Simulation summary

Crystal & Symmetry & Theory & Remark & ΔHf [eV atom⁻¹] & lab value \\
\hline
Pb₄Ga₄GeS₁₂ & No. 114 & revPBE+D3 & - & -0.67 & - \\
KOs2O6 & Fd-3m & B3LYP & - & -1.25 & - \\
zincochromite (zinc chromite) & - & B3LYP & - & -2.33 & formation enthalpy = -1539 kJ/mol (third-law analysis of published high-temperature equilibria) \\
thallium tetrathiophosphate & No. 62 & OFR2 & - & -0.45 & - \\
delafossite LaCuO2 & R-3m & rVV10 & - & -2.48 & - \\
thiospinel iron chromium sulfide & - & revPBE+D3 & D3 may have made this false & -0.87 & formation enthalpy = -566.8 kJ/mol, or -0.8392 eV/atom (daubreelite, 298.15 K) \\
trirutile cobalt tantalate & - & PBE0 & - & -2.68 & - \\
Cu2Sb & P4/nmm & RPBE & - & 0.03 & formation enthalpy = -12 kJ/mol (thermochemical compilation) \\